- At₄MgSn [No. 12]: r2SCAN+rVV10 harmonic mean of the directional hole effective masses 0.555 m0
- Ba2CuGe2O7 [P-421m], N substituting for O (next to 2 Ge), 1 in 28: HSE06 (remark: doubtful) calculated maximum bandgap in the neighbourhood of the Fermi energy 1.796 eV
- ordered SnGe₀.₅Si₁.₅N₄ [No. 12], indium on the silicon site (6-fold site), substitution level 1/6: PBEsol substitutional energy 3.80 eV
- CMo₂Ta [No. 194]: optB88-vdW (remark: doubtful: it includes the strain energy of another functional's geometry) formation energy from the elements -0.03 eV atom⁻¹
- Cu₂Si₂Sr [No. 139]: PET-OMat-S (machine-learned potential) formation energy from the elements -0.35 eV atom⁻¹
- Sn₄Zn [No. 15]: PBEsol a-axis lattice constant 6.408 Å, b 11.76 Å, lattice parameter c 6.555 Å
- Mo₂TaTi [No. 63], (001) face, 4.5 Å thick film: SevenNet-0 (machine-learned potential) specific surface energy 2.22 J/m2
- Bi₃CoMn₂S₆ [No. 12]: HSE06 magnetic moment 0.70 μ_B/atom
- Br₂CoO₃Sb₂, isolated sheet: BEEF-vdW E_vac − E_CBM 4.76 eV
- Ba₃Fe₂HfO₉ [No. 164], neutral interstitial oxygen, periodic cell with 30 atoms: r²SCAN largest host-atom relaxation distance 0.679 Å
- ordered InTe₀.₂₅Se₀.₅S₀.₂₅ [No. 6]: LDA (remark: doubtful: the gap is so narrow that the bands may be inverted) me* 0.07 m0
- RuTi₃ [No. 123]: r2SCAN+SOC mean density of states in a window of roughly ±0.2 eV centred on EF 1.189 states/eV per atom, mean Fermi speed 2.845 10⁵ m/s
- AuTa₈ [No. 139], (110) face, 13.6 Å thick film: PBEsol workfunction 4.88 eV
- ThOSe [P4/nmm]: MACE-MPA-0 (machine-learned potential) volume 19.0 Å^3/atom; vs observed: volume = 19.10 Å³/atom (diffraction)
- Hf₂N₃Sr [No. 12], fluorine on the nitrogen site (4-fold site), substitution level 1/15: r2SCAN+SOC (remark: doubtful: it includes the strain energy of another functional's geometry) substitutional energy -0.46 eV
- BiSbSe₆Sn₂ [No. 146]: r2SCAN+D3(BJ) volume 28.8 Å^3/atom
- CdSbTl [No. 62], (010) face, 9.9 Å thick film: r²SCAN mean nearest-neighbour (NN) spacing 2.964 Å, film thickness measured between the outermost atomic centers 7.633 Å, minimum atomic pair distance r_min 2.788 Å
- AlCaF₆In [No. 149]: r²SCAN a-axis lattice constant 5.573 Å, lattice parameter c 5.644 Å
- Y2ScAlO6 [R-3], (11-20) surface, 8.2 Å film: N12 calculated minimum vertical band gap 3.748 eV
- Ba₆FO₅ [No. 12], arsenic on the oxygen site (site 2 of 3), substitution level 1/15: MACE-MPA-0 (machine-learned potential) substitutional energy 4.05 eV
- Hg2Zn3Te5 [R3m], (11-20) surface, 4.4 Å film: HSE06 ionisation energy 5.74 eV
- AsIn₆Sb₅ [No. 38]: PBEsol formation energy from the elements -0.02 eV atom⁻¹
- NiPd₂Sn [No. 123]: r²SCAN (remark: doubtful: the average over energy may be far from the value at the Fermi level itself, and can even change the other way) mean density of states in a window of roughly ±0.4 eV centred on EF 0.599 states/eV per atom
- Ag₂MgSe₄Sn [No. 82], cadmium on the silver site (site 2 of 2), substitution level 1/8: PBEsol substitutional energy -0.32 eV
- Al₄CuRu₃ [No. 47], neutral copper vacancy, periodic cell with 32 atoms: r²SCAN (remark: doubtful: the result may have an error that comes from the set-up or the analysis) avg. 1NN radial relaxation around the defect (+ outward, − inward) -0.015 Å
- Al₇RhRu₆ [No. 123], nickel on the ruthenium site (site 3 of 3), 16.7% Ni-doped: AM05 mean density of states in a window of roughly ±0.4 eV centred on EF 0.614 states/eV per atom
- Ge₂In₄Sr₃ [No. 12]: r2SCAN+SOC (remark: doubtful: it includes the strain energy of another functional's geometry) formation energy from the elements -0.57 eV atom⁻¹
- CoLaSr [No. 63], (100) face, 3.9 Å thick film: r²SCAN (remark: doubtful: a label or description may not fit the structure that was computed) specific surface energy 0.58 J/m2
- P₃Te₄Y₈Zn [No. 166], neutral interstitial phosphorus, 32-atom supercell, referenced to the pure elements: PBEsol formation enthalpy -1.26 eV
- S₂Se₈Sn₃Ta₂ [No. 156], neutral selenium vacancy (site 3 of 8), 45-atom supercell, referenced to the pure elements: PET-MAD-S 1.6 (machine-learned potential) (remark: doubtful: it includes the strain energy of another functional's geometry) formation enthalpy 2.45 eV
- wolframite-type MgWO4 [P2/c], Cu substituting for Mg, 25% Cu: r2SCAN+D3(BJ) M_tot per cell 1 μ_B, maximum site-projected spin moment 0.724 μ_B
- Mg2Ta2O7 [P-1], (010) surface, 10.3 Å film: r²SCAN calculated band gap 4.63 eV